First-principles data

According to GGA-PBEsol, AlIn₃P₃Sb (#6) has a cell volume per atom of 26.0 Å3/atom.

According to SevenNet-0 (machine-learned potential), blue gold (AuIn₂) has a cell volume per atom of 24.9 Å3/atom. In the lab, AuIn2 (Fm-3m) shows a volume of 22.91 Å³/atom (diffraction).

According to HSE, the Mn-Ir-Ga compound MnIr₂Ga (#123) has a cell volume per atom of 14.0 Å3/atom.

According to r²SCAN, AlB6N4P3 (R3m) (-1.5% biaxial strain in the (0001) plane) has a strain perpendicular to the (0001) plane of 0.422 %.

According to r²SCAN, indium gallium scandium antimonide (InGa₅ScSb₇) (#160) (fixed InGa₅AlSb₇ cell) has a calculated lowest direct band-gap energy E_dir of 0.393 eV.

At the GGA-PBEsol level, the Zr-Ti-Mo compound ZrTiMo (#156) shows an elastic tensor component C13 of 108.0 GPa, an elastic tensor component C33 of 189.7 GPa, an elastic tensor component C44 of 55.55 GPa, a direction-averaged ωp of 4.105 eV, an in-plane Drude plasma frequency of 2.950 eV and an ωp ∥ c of 5.757 eV.

At the r²SCAN level, CrB (Cmcm) (+2.4% shear strain between [100] and [010]) shows a DOS within ~0.2 eV of EF of 0.605 states/eV per atom, an avg. Fermi velocity vF of 3.616 10⁵ m/s, a strain energy per atom of 3.551 meV/atom and a shear stress τ of 5.741 GPa.

According to GGA-PBEsol, NaCsTa2S4 (P-3m1) (remark: without LO-TO splitting) has a highest optical phonon frequency at Γ of 378 cm^-1.

According to r²SCAN, AlBN₂ (#31) has a bulk modulus K of 265 GPa.

According to r²SCAN, B2 RuHf (#221) has a bulk modulus K of 211 GPa.

According to GGA-PBEsol, the Zn-Y-Al compound ZnYAl₄ (#164) has an E_form of -0.16 eV atom⁻¹.

According to GGA-PBEsol, calcium magnesium germanide (CaMgGe) (#129) has a cell volume per atom of 23.2 Å3/atom.

According to vdW-DF, CaNb2O6 (C2/m) (+1% biaxial strain in the (001) plane, other dimensions held) has a strain energy per atom of 2.378 meV/atom and a mean biaxial stress (tension positive) of 2.428 GPa.

According to GGA-PBEsol, gallium phosphide (GaP) (#205) has a calculated energy gap of 0.21 eV. When GaP (zinc-blende, F-43m) is measured, the band gap is 2.3 eV (indirect).

At the GGA-PBEsol level, V4GaC2As (P-6m2) shows a DOS within ~0.2 eV of EF of 0.549 states/eV per atom, an arithmetic mean of the Voigt and Reuss shear moduli of 130.6 GPa, a Hill-averaged Young's modulus of 322.2 GPa, an elastic tensor component C11 of 348.6 GPa, an elastic tensor component C12 of 103.3 GPa and an elastic tensor component C13 of 144.3 GPa.

According to PET-OMAD-S+D3(BJ) (machine-learned potential), indium gallium aluminum nitride (In₄GaAlN₆) (#156) has an elastic tensor component C44 of 49.92 GPa, a polycrystalline Poisson's ratio ν (Hill average) of 0.327, a calculated Vickers hardness (empirical relation) of 8.976 GPa, a longitudinal sound speed in the polycrystalline material of 5.983 km s⁻¹, an isotropic aggregate VS of 3.033 km s⁻¹ and a Debye temperature ΘD from the average sound velocity of 422.9 K.